Compound	Space group	System	Theory	Remark	Result	experiment
Ag1 Co9 Cu2	P-1	ordered P-1 structure with 67% unlike-atom pairs	PBEsol	-	E_f 0.21 eV per atom	-
Cu1 In5	P4/mmm	-3% equibiaxial strain in (100)	PET-MAD-S 1.6 (machine-learned potential)	-	volume 22.6 A^3/atom	-
Ge2 Ta2 W1	P4/mbm	+3% equibiaxial strain in (001)	r²SCAN	-	a-axis lattice constant 6.885 Å; c-axis lattice parameter 3.477 Å; mass density 13.92 g/cm3; average nearest-neighbor distance 2.627 Å; distance from tungsten to the closest atom in its first coordination shell 2.667 Å; maximum first-shell W–neighbour separation r_max 2.667 Å	-
Co2 Fe1 Ga2 Ir2 Mn1	P-4m2	-	r²SCAN	-	density of states N(E) averaged over approximately E_F ± 0.2 eV 0.323 states/eV per atom; spin polarization P close to the Fermi level 14.84 %; largest single-site spin moment (m_max) 3.464 μB	-
CaNi2Pd2Al6	Amm2	-	r²SCAN	-	E_f -0.65 eV per atom	-
Au1 Pt5	Cmmm	-	r²SCAN	-	a-axis lattice constant 3.999 Å; unit-cell edge length b 11.90 Å; c-axis lattice parameter 3.951 Å; mass density 20.71 g/cm3; average nearest-neighbor distance 2.784 Å	-
Ce1 Mg4 Nd1 Si4	I4/mmm	-	PBEsol+SOC	-	total magnetic moment per atom 0.39 Bohr magnetons per atom	-
Fe8 Mn1 Pd1 Pt2	Amm2	-	HSE06	not the ground state	spin polarization P close to the Fermi level -47.10 %; largest single-site spin moment (m_max) 4.092 μB	-
Cs1 N4 Rb1 V2	F-43m	-	HSE06	-	E_f -0.84 eV per atom	-
Co1 Mn1 Zn6	Fm-3m	-	MACE-MPA-0 (machine-learned potential)	-	lowest zone-center optical phonon frequency (negative if imaginary) 100.1 1/cm	-
Al3 Ca3 O14 Si2 Ta1	P321	-	PBEsol	-	static k value 17.1	static permittivity 13.5 (in the basal plane, 295 K, free)
SnSTe	P2/m	-	PET-OMAD-S (machine-learned potential)	doubtful: it includes the strain energy of another functional's geometry	E_f -0.22 eV per atom	-
Ba2 Bi2 S7	Imma	-	MACE-MPA-0 (machine-learned potential)	-	lowest zone-center optical phonon frequency (negative if imaginary) -186.9 1/cm	-
C6H6AlIO2	P-1	-	HSE06+D3	doubtful	conduction-band effective mass 4.58 mₑ	-
K1 Nb3 O9 Rb2	P3m1	under 12 GPa	LDA	-	volume 12.0 A^3/atom	-
C10H9N3	P-1	under 1 GPa	HSE06+D3	-	maximum first-shell N–neighbour separation r_max 1.450 Å; ΔV/V_0 -7.269 %	-